Q: What does PBE give for HfSi$_{7}$C$_{8}$ (space group Pm, monoclinic)?
A: The volume is 11 Å³ per atom.

Task: estimate the HSE06@PBE result for ZnCdGa4O8 (space group F-43m) (-4.5% biaxial strain in the (001) plane).
Answer: calculated minimum direct energy gap 3.685 eV

Q: What does PBE give for Bi$_{2}$Cu$_{9}$Fe$_{2}$Sb (space group Amm2, orthorhombic)?
A: The highest spin magnetic moment among all atomic sites is 2.820 μ_B.

Task: estimate the PBE result for CdZnNb2Se7 (space group C2) (remark: doubtful).
Answer: conduction-band effective mass 0.93 m₀

Task: estimate the rVV10 result for GeBi$_{2}$Te$_{4}$ (space group R3m, rhombohedral) (-1.5% biaxial strain in the (0001) plane).
Answer: volume 34 Å³ per atom
Experimentally, unstrained GeBi2Te4 (R-3m) has a volume of 29.61 Å³/atom (diffraction).

Task: estimate the r2SCAN result for ordered CdS$_{0.25}$Se$_{0.5}$Te$_{0.25}$ (space group Pm, monoclinic).
Answer: E$_{form}$ -0.7 eV per atom

Task: estimate the PW91 result for Mo4IrPt3 (space group Pmm2) (-2.25% biaxial strain in the (001) plane).
Answer: density of states N(E) averaged over approximately E$_{F}$ ± 0.2 eV 0.535 states/eV per atom

Task: estimate the PBEsol result for GaAl3O6 (space group Cm) (remark: doubtful: it includes the strain energy of another functional's geometry).
Answer: E$_{form}$ -2.7 eV per atom

Q: What does PBE give for Cr$_{3}$Y$_{4}$B$_{6}$ (space group R$\bar{3}$m, rhombohedral)?
A: The volume is 14 Å³ per atom.

Q: What does PBE give for PbTiSrBaO$_{6}$ (space group Pmm2, orthorhombic) (+1.6% biaxial strain in the (001) plane)?
A: The conduction-band effective mass is 0.60 m₀.

Task: estimate the PBE result for NbTl$_{3}$Se$_{4}$ (space group I$\bar{4}$3m, cubic).
Answer: calculated minimum direct energy gap 2.111 eV

Task: estimate the optB86b-vdW result for MoSTe (space group R3m, rhombohedral) (+2% uniaxial strain along [1-100]).
Answer: calculated minimum direct energy gap 1.353 eV

Q: What does r2SCAN give for NiPd$_{2}$PtGe$_{4}$ (space group Pm, monoclinic) (-4.5% biaxial strain in the (001) plane)?
A: The density of states N(E) averaged over approximately E$_{F}$ ± 0.2 eV is 0.351 states/eV per atom, the energy difference ΔE with respect to the unstrained lattice is 45.15 meV atom⁻¹ and the mean biaxial stress (tension positive) is -10.36 GPa.

Q: What does LDA give for C (space group Fd$\bar{3}$m, cubic) (at 1.5 GPa)?
A: The VRH Poisson's ratio is 0.083, the longitudinal sound velocity v$_{l}$ (polycrystalline) is 18.22 km/s, the isotropic aggregate V$_{S}$ is 12.28 km/s and the Debye temperature (elastic) is 2263 K.
As measured, C (Fd-3m) at ambient pressure has a transverse speed of sound of 12.35 km/s (295 K, Voigt-Reuss-Hill average of measured elastic constants). As measured, C (diamond, 3-layer polytype, Fd-3m) at ambient pressure has a Debye temperature of 1860 K (calorimetric, fitted where Cm = half of 3R). As measured, C (diamond, Fd-3m) at ambient pressure has a Poisson's ratio of 0.07 (298 K) and a longitudinal speed of sound of 18350 m/s (293 K).

Q: What does r2SCAN give for ordered Mg$_{0.6}$Zn$_{0.4}$O (space group R$\bar{3}$m, rhombohedral)?
A: The conduction-band effective mass is 0.34 m₀.

Task: estimate the HSEsol result for ordered Al$_{0.25}$Ga$_{0.75}$Sb$_{0.25}$P$_{0.75}$ (space group R3m, rhombohedral) (on the lattice of AlGa3AsP3).
Answer: calculated minimum direct energy gap 1.027 eV